Computed values

When monoclinic Ca2Sc2O5 (#12) is calculated with r2SCAN, the volume is 13.4 Å³/atom.

We ran r2SCAN on monoclinic TlPr2MnTe5 (#12) and found that its volume is 36.8 Å³/atom.

When triclinic ScVMoO7 (#2) is calculated with r2SCAN+rVV10, the volume is 15.0 Å³/atom.

We ran r2SCAN on monoclinic Ag2Hf2O5 (#12) (without spin polarization) and found that its volume is 14.5 Å³/atom.

When monoclinic CuIn2WO4 (#14) is calculated with r2SCAN, the volume is 14.3 Å³/atom.

When Mn2FeNiB4 (Pmma) is calculated with r2SCAN, the volume is 8.3 Å³/atom.

We ran HSEsol on orthorhombic Cs2KNbSe4 (#19) and found that its volume is 36.3 Å³/atom.

We ran r2SCAN on rhombohedral BaIn2ZrSe6 (#166) and found that its volume is 28.4 Å³/atom.

When CaZrO (P-3m1) is calculated with r2SCAN, the volume is 18.5 Å³/atom.

When BaLa5Ga3 (P4bm) is calculated with r2SCAN, the volume is 33.9 Å³/atom.

We ran r2SCAN+rVV10 on Bi2VTe5 (P4/mmm) and found that its volume is 31.0 Å³/atom.

When monoclinic HfTa2O7 (#8) is calculated with r2SCAN+rVV10, the volume is 14.0 Å³/atom.

When monoclinic ordered MnSn0.5Si0.5O3 (#6) is calculated with r2SCAN+U+rVV10, the volume is 11.8 Å³/atom.

When monoclinic Mg2WSe4 (#11) is calculated with r2SCAN+rVV10, the volume is 20.6 Å³/atom.

We ran optB86b-vdW on monoclinic Cu2GeSb2S6 (#8) and found that its volume is 23.8 Å³/atom.

We ran r2SCAN on NiIn4C2 (P21) and found that its volume is 27.2 Å³/atom.

Experiment gives LaGaO3 (Pnma) a volume of 11.74 Å³/atom (diffraction). We ran r2SCAN on LaGaO3 (P21/m) and found that its volume is 14.7 Å³/atom.

We ran r2SCAN on Al3NbO6 (P1) and found that its volume is 9.8 Å³/atom.

We ran r2SCAN on triclinic Li4NbO5 (#2) and found that its volume is 9.3 Å³/atom.

We ran r2SCAN on hexagonal Fe4Ru3Pd (#187) and found that its volume is 13.2 Å³/atom.

We ran r2SCAN on tetragonal ThTi6N2 (#139) and found that its volume is 15.4 Å³/atom.

We ran r2SCAN on Nb6Si (C2/m) and found that its volume is 17.6 Å³/atom.

We ran r2SCAN on Zn3RuO5 (P63/mmc) and found that its volume is 11.4 Å³/atom.

We ran r2SCAN on tetragonal ScFe4Ga8 (#139) and found that its volume is 14.4 Å³/atom.